## CrNF (Cmmm, orthorhombic)
PBEsol results
theoretical band gap: 0.00 eV

## SbGaSe2S, 2D sheet
HSEsol results
theoretical band gap: 1.10 eV

## CuPt-ordered GaAlAs2 (R3m)
HSE06 results
theoretical band gap: 1.47 eV

## CoNiSi2Ge2 (P4mm, tetragonal), m/n superlattice, m = 1, n = 1
r2SCAN results
theoretical band gap: 0.00 eV

## Pt2GeSi (Pmn21, orthorhombic)
PW91 results
theoretical band gap: 0.00 eV

## GeSb2STe3, 2D sheet, bilayer, parallel stacking, Te over Te
HSEsol results
remark: doubtful: the step to a band edge, which was taken from another method's bands, may not hold here
theoretical band gap: 0.00 eV

## Hg2SSe (P3m1, trigonal)
PBE0 results
remark: doubtful: the k-mesh, or the interpolation on it, may be too coarse
theoretical band gap: 0.52 eV

## hexagonal gallium phosphide
PBE results
theoretical band gap: 1.29 eV
experiment: GaP (P63mc): band gap 2.19 eV (nanostructure, film, 10 K, photoluminescence excitation)

## BiSbSeTe2, 2D sheet
HSE06 results
theoretical band gap: 1.14 eV

## Zr2SnSiO8 (I-4m2, tetragonal)
revTPSS results
theoretical band gap: 3.71 eV

## platinum diselenide (PtSe2), 2D sheet, bilayer, parallel stacking, Se above subsurface Se
HSEsol results
theoretical band gap: 0.63 eV

## WSeTe, sheet, two layers, parallel, Te over Se
HSE06 results
theoretical band gap: 1.28 eV

## Cu2OS (P-4m2, tetragonal)
LDA (VWN) results
theoretical band gap: 0.00 eV

## Al2LaSbO6 (P4/mmm), 2 + 2 superlattice
PBEsol+D3(BJ) results
theoretical band gap: 2.25 eV

## molybdenum disulfide (MoS2), 2D sheet, two monolayers stacked with a 180° twist, sulfur above molybdenum
LDA results
theoretical band gap: 1.13 eV

## MnFe3Pt2Co2 (Amm2, orthorhombic)
LAK results
theoretical band gap: 0.00 eV

## NaLiTaNbO6 (R3, rhombohedral), m/n superlattice, m = 1, n = 1
LDA results
theoretical band gap: 3.19 eV

## NbWRe (Cmmm), 1 + 1 superlattice
LDA results
theoretical band gap: 0.00 eV

## RbLiSe2 (P63/mmc, hexagonal)
PBE+D3(BJ) results
theoretical band gap: 0.91 eV

## LaYBr6 (P-6)
PBE results
theoretical band gap: 3.18 eV

## CsSnIClBr (Pmmm, orthorhombic), m/n superlattice, m = 3, n = 3
PBEsol results
remark: doubtful: the gap is so narrow that the bands may be crossed or inverted
theoretical band gap: 0.05 eV

## PdPtBiSn (P3m1), 1 + 1 superlattice
PBEsol results
theoretical band gap: 0.00 eV

## GeZnO2 (P4mm)
HSE06@PBE results
theoretical band gap: 2.36 eV

## TaHfVC2 (R3m, rhombohedral)
AM05 results
theoretical band gap: 0.00 eV